Calculated properties

* V$_3$CuN (Pm$\bar{3}$m): GGA-PBEsol (remark: without LO-TO splitting) highest zone-center phonon 779 cm-1
* KIF (I4/mmm): DFT-LDA volume 25.1 Å³/atom
* AgAlSe$_2$ (P3m1), uniaxially strained by +1.5% along [1$\bar{1}$00]: DD-RSH-CAM computed band gap 1.92 eV [experiment: unstrained AgAlSe2 (I-42d): band gap = 2.5 eV]
* L21 MnNi$_2$Al: r²SCAN lattice constant a 5.765 Å, density 6.910 g/cm³, mean distance to the nearest neighbour 2.496 Å [experiment: a = 5.818 Å (powder, X-ray diffraction)]